r2SCAN-L gives TiRuAl5 (P4/mmm) a density of states within about 0.4 eV of the Fermi level of 0.427 states/eV per atom.
DFT (LDA) predicts that iridium (Ir) has a density of states within about 0.4 eV of the Fermi level of 0.949 states/eV per atom.
r2SCAN+rVV10 predicts that orthorhombic Ba<sub>2</sub>Au<sub>4</sub>In<sub>3</sub>Sb (C222) has a density of states within about 0.4 eV of the Fermi level of 0.504 states/eV per atom.
DFT (r2SCAN) gives monoclinic MgAu<sub>6</sub>Zn<sub>5</sub> (C2/m) a density of states within about 0.4 eV of the Fermi level of 0.229 states/eV per atom.
SOGGA predicts that monoclinic barium iridate (BaIrO<sub>3</sub>) (C2/c) has a density of states within about 0.4 eV of the Fermi level of 0.596 states/eV per atom.
DFT (r2SCAN) predicts that neutral Ag on the Co site (next to 5 Ag, 2 Co and 5 Cu) in monoclinic Co<sub>2</sub>Ag<sub>3</sub>Cu<sub>2</sub> (Cm) (supercell size: 35 atoms) has a density of states within about 0.4 eV of the Fermi level of 0.516 states/eV per atom, a spin polarisation near the Fermi level of -49.68 %, a net spin moment of the cell of 17.05 μB and a largest spin moment on one atom of 1.995 μB.
hybrid DFT (HSE06) predicts that a Mg-for-Au substitution in hexagonal NbAu<sub>2</sub> (P6/mmm) (1 out of 18) has a density of states within about 0.4 eV of the Fermi level of 0.307 states/eV per atom.
AM05 predicts that monoclinic LaPd<sub>5</sub>Ge<sub>2</sub> (C2/m) has a density of states within about 0.4 eV of the Fermi level of 0.489 states/eV per atom.
SCAN gives neutral Sn on the In site in cubic InNiSn (F-43m) (supercell size: 24 atoms) a density of states within about 0.4 eV of the Fermi level of 0.360 states/eV per atom.
r2SCAN+SOC predicts that cubic TiNb<sub>15</sub> (Pm-3m) has a density of states within about 0.4 eV of the Fermi level of 1.418 states/eV per atom.
hybrid DFT (HSE06) predicts that a neutral Sn vacancy in Au2Cu2Sn (P4/mbm) (30-atom cell) has a density of states within about 0.4 eV of the Fermi level of 0.237 states/eV per atom.
hybrid DFT (HSE06) predicts that Sr2Ca3Pd2 (P-1) has a density of states within about 0.4 eV of the Fermi level of 0.462 states/eV per atom.
DFT (LDA) gives a neutral vacancy on the Pt sublattice in rhombohedral PtAgF<sub>6</sub> (R-3) (supercell size: 32 atoms) a density of states within about 0.4 eV of the Fermi level of 0.722 states/eV per atom.
DFT (r2SCAN) gives monoclinic BaZn<sub>2</sub>Al<sub>2</sub>Ga<sub>3</sub> (Cm) a density of states within about 0.4 eV of the Fermi level of 0.255 states/eV per atom and an energy of mixing from BaZn2Al5 and BaZn2Ga5 in the Immm structure of -4.809 meV/atom.
r2SCAN+rVV10 gives tetragonal Nb<sub>8</sub>Pd (I4/mmm) a density of states within about 0.4 eV of the Fermi level of 0.867 states/eV per atom.
DFT (r2SCAN) predicts that a neutral vacancy on the Sn sublattice in cubic NiSn<sub>2</sub> (Fm-3m) (supercell size: 24 atoms) (remark: doubtful) has a density of states within about 0.4 eV of the Fermi level of 0.411 states/eV per atom.
r2SCAN+SOC predicts that Zr substituting for Nb in NbS (P-3m1) (1 in 18) has a density of states within about 0.4 eV of the Fermi level of 0.595 states/eV per atom.
TM predicts that neutral Ru on the W site in rhombohedral WRu<sub>3</sub>Ge<sub>4</sub> (R3) (supercell size: 32 atoms) has a density of states within about 0.4 eV of the Fermi level of 0.606 states/eV per atom.
hybrid DFT (HSE06) gives a neutral Ru vacancy in RuPt (P4/nmm) (36-atom cell) a density of states within about 0.4 eV of the Fermi level of 0.740 states/eV per atom.
optB88-vdW predicts that a Mn-for-Mg substitution (next to 4 Ir, 4 Mg and 3 Si) in trigonal Mg<sub>3</sub>Ir<sub>2</sub>ZnSi<sub>2</sub> (P3m1) (1 out of 12) has a density of states within about 0.4 eV of the Fermi level of 0.280 states/eV per atom, a spin polarisation near the Fermi level of 6.45 %, a net spin moment of the cell of 4.064 μB and a largest spin moment on one atom of 3.917 μB.
DFT (PBEsol) gives a Cu-for-Ag substitution in tetragonal AuAg<sub>2</sub>Sn (P4/mmm) (1 out of 16) a density of states within about 0.4 eV of the Fermi level of 0.309 states/eV per atom.
hybrid DFT (HSE06) predicts that Ni2In-type MnCoGe has a density of states within about 0.4 eV of the Fermi level of 0.317 states/eV per atom, a spin polarisation near the Fermi level of -23.58 % and a largest spin moment on one atom of 3.972 μB. Measurements on it find an ordered moment of 2.4 μB (hexagonal Ni2In-type, for Mn, NMR).
DFT (LDA) predicts that an In-for-Pt substitution in tetragonal Pt<sub>2</sub>CuAl (P4/mmm) (1 out of 16) has a density of states within about 0.4 eV of the Fermi level of 0.243 states/eV per atom.
DFT (r2SCAN) predicts that rhombohedral ferric oxide (Fe<sub>2</sub>O<sub>3</sub>) (R-3c) (remark: doubtful: the run may have ended in a false, metastable or unconverged electronic or spin state) has a density of states within about 0.4 eV of the Fermi level of 0.288 states/eV per atom, a spin polarisation near the Fermi level of -95.07 % and a largest spin moment on one atom of 0.981 μB. In the lab, it shows an ordered moment of 4.9 μB (α, for Fe).